Calculated properties

Q: What does r²SCAN give for MgNi2Si2 (I4/mmm)?
A: The incompressibility is 132 GPa.

Q: What does r²SCAN+U+rVV10 give for ReScMnO7 (P-3)?
A: The incompressibility is 66 GPa.

Task: estimate the r²SCAN+rVV10 result for SiTe2 (Fdd2).
Answer: incompressibility 19 GPa

Task: estimate the r²SCAN result for Hf7RbN8 (P-3m1).
Answer: incompressibility 207 GPa

Task: estimate the r²SCAN result for C15 Co2Hf (Fd-3m).
Answer: incompressibility 184 GPa
In experiments on it, the bulk modulus is 167 GPa.

Q: What does r²SCAN+U give for MgNiO2 (C2/m)?
A: The incompressibility is 188 GPa.

Q: What does r²SCAN give for Nb8O (Fmmm)?
A: The incompressibility is 193 GPa.

Task: estimate the r²SCAN result for LaZrO3 (Pnma).
Answer: incompressibility 170 GPa

Q: What does r²SCAN give for In4CuNi23Ta2Te4 (Amm2)?
A: The incompressibility is 143 GPa.

Task: estimate the r²SCAN result for Cu2Y (P6/mmm).
Answer: incompressibility 88 GPa

Task: estimate the r²SCAN+rVV10 result for hexagonal beryllium nitride.
Answer: incompressibility 224 GPa

Task: estimate the r²SCAN+rVV10 result for K2Ba5F12 (P1).
Answer: incompressibility 44 GPa

Task: estimate the r²SCAN result for kesterite copper zinc silicon sulfide (I-4).
Answer: incompressibility 87 GPa

Q: What does PBEsol give for NbTaC (P3m1)?
A: The incompressibility is 252 GPa.

Task: estimate the PBEsol result for rubidium tin trichloride (Pnma).
Answer: incompressibility 23 GPa

Task: estimate the r²SCAN result for Ta2Ti2Pt3O12 (Pn-3).
Answer: incompressibility 243 GPa

Q: What does r²SCAN give for ZnCu2SiTe4 (Pc)?
A: The incompressibility is 56 GPa.

Task: estimate the r²SCAN+rVV10 result for CsGe4BSe10 (I-4).
Answer: incompressibility 17 GPa

Task: estimate the r²SCAN+rVV10 result for NaSi3BO8 (P21).
Answer: incompressibility 63 GPa
When NaSi3BO8 (triclinic feldspar, B ordered in T1o, P-1) is measured, the bulk modulus is 68.7 GPa (high-pressure powder X-ray diffraction).

Q: What does r²SCAN+D4 give for Li3Cu(C6H4O3N)4·4H2O (P1)?
A: The incompressibility is 24 GPa.

Task: estimate the r²SCAN result for Al8Co4La3Ca (Cmcm).
Answer: incompressibility 71 GPa

Q: What does r²SCAN give for tetragonal lead tellurite?
A: The incompressibility is 36 GPa.

Task: estimate the r²SCAN result for BaAl2HfO6 (P-1).
Answer: incompressibility 99 GPa

Q: What does r²SCAN+rVV10 give for SrCaTeSe (R3m)?
A: The incompressibility is 44 GPa.